First-principles data

According to r²SCAN, Y$_{3}$Mg$_{3}$CuZn$_{2}$ (space group P$\bar{6}$2m) has an electron-phonon coupling strength of 0.46, a Σλ_ν/λ for the three lowest phonon branches (ν = 1–3) of 29 %, a T$_{c}$ of 0.58 K, an anisotropic T$_{c}$ of 0.64 K, a McMillan superconducting critical temperature of 0.67 K and an Allen–Dynes T$_{c}$ of 0.68 K.

According to r²SCAN, Mg14ZnIn (space group P4/mmm) has an electron-phonon coupling strength of 0.33, a Σλ_ν/λ for the three lowest phonon branches (ν = 1–3) of 19 %, a T$_{c}$ of 0.00 K, an anisotropic T$_{c}$ of 0.00 K, a γ (with electron-phonon mass enhancement) of 19 mJ/(K² mol of formula units) and a DOS at E$_{F}$ summed over both spin channels of 0.39 per eV per atom.

At the PBEsol+SOC level, Li$_{2}$IrSi$_{3}$ (space group P6$_{3}$/mmc) shows an electron-phonon coupling strength of 0.50, a Σλ_ν/λ for the three lowest phonon branches (ν = 1–3) of 15 %, a T$_{c}$ of 1.7 K, an anisotropic T$_{c}$ of 1.8 K, a McMillan superconducting critical temperature of 2.0 K and an Allen–Dynes T$_{c}$ of 2.1 K. As measured, it has an electron–phonon coupling constant of 0.52 (polycrystal, by McMillan's formula, McMillan formula from Tc = 3.7 K and calorimetric Debye temperature). As measured, Li2IrSi3 (phase not stated) has a superconducting temperature of 3.8 K.

According to PBEsol+SOC, YAu$_{2}$ (space group I4/mmm) has an electron-phonon coupling strength of 0.22, a Σλ_ν/λ for the three lowest phonon branches (ν = 1–3) of 47 %, a T$_{c}$ of 0.00 K, an anisotropic T$_{c}$ of 0.00 K, a γ (with electron-phonon mass enhancement) of 3.1 mJ/(K² mol of formula units) and a DOS at E$_{F}$ summed over both spin channels of 0.36 per eV per atom.

According to GGA-PBEsol, EuAuP (space group P6$_{3}$/mmc) has a λ$_{ep}$ (minority spin) of 0.039 and a spin-resolved λ$_{tr}$ for the minority channel of 0.035.

According to r²SCAN, Ni3C (space group R-3c) has an electron-phonon coupling strength of 0.36, a Σλ_ν/λ for the three lowest phonon branches (ν = 1–3) of 30 %, a T$_{c}$ of 0.15 K, an anisotropic T$_{c}$ of 0.17 K, a McMillan superconducting critical temperature of 0.16 K and an Allen–Dynes T$_{c}$ of 0.16 K.

According to r²SCAN, SnTa$_{3}$S$_{6}$ (space group P6$_{3}$/mcm) has an electron-phonon coupling strength of 0.38, a Σλ_ν/λ for the three lowest phonon branches (ν = 1–3) of 3 %, a T$_{c}$ of 0.18 K, an anisotropic T$_{c}$ of 0.19 K, a McMillan superconducting critical temperature of 0.21 K and an Allen–Dynes T$_{c}$ of 0.21 K.

According to r²SCAN, TiP-type hafnium phosphide has an electron-phonon coupling strength of 0.26, a Σλ_ν/λ for the three lowest phonon branches (ν = 1–3) of 21 %, a T$_{c}$ of 0.00 K, an anisotropic T$_{c}$ of 0.00 K, a γ (with electron-phonon mass enhancement) of 1.7 mJ/(K² mol of formula units) and a DOS at E$_{F}$ summed over both spin channels of 0.28 per eV per atom.

According to r²SCAN, TaRu$_{3}$ (space group I4/mmm) has an electron-phonon coupling strength of 0.74, a Σλ_ν/λ for the three lowest phonon branches (ν = 1–3) of 17 %, a T$_{c}$ of 5.7 K, an anisotropic T$_{c}$ of 6.2 K, a McMillan superconducting critical temperature of 6.0 K and an Allen–Dynes T$_{c}$ of 6.2 K.

At the r²SCAN level, RhAuZn2 (space group P4/mmm) shows an electron-phonon coupling strength of 0.16, a Σλ_ν/λ for the three lowest phonon branches (ν = 1–3) of 45 %, a T$_{c}$ of 0.00 K, an anisotropic T$_{c}$ of 0.00 K, a γ (with electron-phonon mass enhancement) of 1.9 mJ/(K² mol of formula units) and a DOS at E$_{F}$ summed over both spin channels of 0.17 per eV per atom.

At the r²SCAN level, Pt$_{5}$ZnAs (space group P4/mmm) shows an electron-phonon coupling strength of 0.39, a Σλ_ν/λ for the three lowest phonon branches (ν = 1–3) of 41 %, a T$_{c}$ of 0.13 K, an anisotropic T$_{c}$ of 0.17 K, a McMillan superconducting critical temperature of 0.16 K and an Allen–Dynes T$_{c}$ of 0.16 K.

According to r²SCAN, LaNi2AsN (space group Cmcm) has an electron-phonon coupling strength of 0.33, a Σλ_ν/λ for the three lowest phonon branches (ν = 1–3) of 12 %, a T$_{c}$ of 0.00 K, an anisotropic T$_{c}$ of 0.00 K, a γ (with electron-phonon mass enhancement) of 11 mJ/(K² mol of formula units) and a DOS at E$_{F}$ summed over both spin channels of 0.72 per eV per atom.

According to r²SCAN, Nb$_{3}$SiC (space group Cmcm) has an electron-phonon coupling strength of 0.46, a Σλ_ν/λ for the three lowest phonon branches (ν = 1–3) of 20 %, a T$_{c}$ of 1.2 K, an anisotropic T$_{c}$ of 1.3 K, a McMillan superconducting critical temperature of 1.3 K and an Allen–Dynes T$_{c}$ of 1.4 K.

At the r²SCAN level, alpha-yttrium trialuminide shows an electron-phonon coupling strength of 0.27, a Σλ_ν/λ for the three lowest phonon branches (ν = 1–3) of 23 %, a T$_{c}$ of 0.00 K, an anisotropic T$_{c}$ of 0.00 K, a γ (with electron-phonon mass enhancement) of 3.8 mJ/(K² mol of formula units) and a DOS at E$_{F}$ summed over both spin channels of 0.32 per eV per atom.

At the PBEsol+SOC level, ScPdPt2 (space group P4/mmm) shows an electron-phonon coupling strength of 0.30, a Σλ_ν/λ for the three lowest phonon branches (ν = 1–3) of 41 %, a T$_{c}$ of 0.00 K, an anisotropic T$_{c}$ of 0.00 K, a γ (with electron-phonon mass enhancement) of 10 mJ/(K² mol of formula units) and a DOS at E$_{F}$ summed over both spin channels of 0.84 per eV per atom.

According to r²SCAN, Sc$_{2}$Ni$_{3}$Si (space group P6$_{3}$/mmc) has an electron-phonon coupling strength of 0.21, a Σλ_ν/λ for the three lowest phonon branches (ν = 1–3) of 13 %, a T$_{c}$ of 0.00 K, an anisotropic T$_{c}$ of 0.00 K, a γ (with electron-phonon mass enhancement) of 7.3 mJ/(K² mol of formula units) and a DOS at E$_{F}$ summed over both spin channels of 0.43 per eV per atom.

According to r²SCAN, Nb$_{3}$Si$_{2}$ (space group P4/mbm) has an electron-phonon coupling strength of 0.67, a Σλ_ν/λ for the three lowest phonon branches (ν = 1–3) of 26 %, a T$_{c}$ of 5.1 K, an anisotropic T$_{c}$ of 5.3 K, a McMillan superconducting critical temperature of 5.5 K and an Allen–Dynes T$_{c}$ of 5.6 K.

At the r²SCAN level, TiRh3 (space group Pm-3m) shows an electron-phonon coupling strength of 0.42, a Σλ_ν/λ for the three lowest phonon branches (ν = 1–3) of 25 %, a T$_{c}$ of 0.56 K, an anisotropic T$_{c}$ of 0.64 K, a McMillan superconducting critical temperature of 0.62 K and an Allen–Dynes T$_{c}$ of 0.63 K.

At the GGA-PBEsol level, C15 ZrFe$_{2}$ (space group Fd$\bar{3}$m) shows a λ$_{ep}$ (minority spin) of 0.53 and a spin-resolved λ$_{tr}$ for the minority channel of 0.51.

At the r²SCAN level, Hf$_{4}$GaGe (space group I422) shows an electron-phonon coupling strength of 0.34, a Σλ_ν/λ for the three lowest phonon branches (ν = 1–3) of 20 %, a T$_{c}$ of 0.00 K, an anisotropic T$_{c}$ of 0.00 K, a γ (with electron-phonon mass enhancement) of 12 mJ/(K² mol of formula units) and a DOS at E$_{F}$ summed over both spin channels of 0.61 per eV per atom.

According to r²SCAN, fluorite-type PtGa2 (space group Fm-3m) has an electron-phonon coupling strength of 0.69, a Σλ_ν/λ for the three lowest phonon branches (ν = 1–3) of 67 %, a T$_{c}$ of 2.2 K, an anisotropic T$_{c}$ of 2.3 K, a McMillan superconducting critical temperature of 2.6 K and an Allen–Dynes T$_{c}$ of 2.7 K. Experiment gives PtGa2 (Fm-3m) a superconducting temperature of 1.8 K (CaF2 type).

At the r²SCAN level, CrB-type strontium monogermanide shows an electron-phonon coupling strength of 0.21, a Σλ_ν/λ for the three lowest phonon branches (ν = 1–3) of 27 %, a T$_{c}$ of 0.00 K, an anisotropic T$_{c}$ of 0.00 K, a γ (with electron-phonon mass enhancement) of 1.4 mJ/(K² mol of formula units) and a DOS at E$_{F}$ summed over both spin channels of 0.25 per eV per atom.

At the r²SCAN level, rock-salt ThC (space group Fm-3m) shows an electron-phonon coupling strength of 0.70, a Σλ_ν/λ for the three lowest phonon branches (ν = 1–3) of 24 %, a T$_{c}$ of 5.9 K, an anisotropic T$_{c}$ of 7.6 K, a McMillan superconducting critical temperature of 6.6 K and an Allen–Dynes T$_{c}$ of 6.9 K.

At the r²SCAN level, hP12-tungsten diboride (space group P6$_{3}$/mmc) shows an electron-phonon coupling strength of 0.36, a Σλ_ν/λ for the three lowest phonon branches (ν = 1–3) of 25 %, a T$_{c}$ of 0.23 K, an anisotropic T$_{c}$ of 0.32 K, a McMillan superconducting critical temperature of 0.27 K and an Allen–Dynes T$_{c}$ of 0.28 K.